In the lab, SnS (Pnma) shows an ionisation energy of 4.71 eV (single crystal, (100) face, XPS valence band edge and secondary electron cutoff). Calculations on a (100)-oriented surface of SnS (tin(II) sulfide) [I4/m] (thickness t = 16.6 Å) with r2SCAN+rVV10 yield an ionization energy of 5.37 eV.
Calculations on a (110)-oriented surface of GaCuY2 [Fm-3m] (thickness t = 7.4 Å) with r²SCAN yield a mean distance to the nearest neighbour of 2.957 Å, a distance between the film's outermost nuclei of 5.219 Å and a shortest distance between two atoms of 2.809 Å.
With GGA-PBEsol, we obtain for a neutral missing Zn atom (v_{Zn}) (11-fold site) in Zn6Au4Sr [P-6m2] (33 atoms per supercell) a density of states within about 0.4 eV of the Fermi level of 0.348 states/eV per atom.
With GGA-PBEsol, we obtain for a neutral H interstitial in Sn2Ge3Si3 [Amm2] (32-atom cell, from the pure elements) a defect formation energy of 1.14 eV.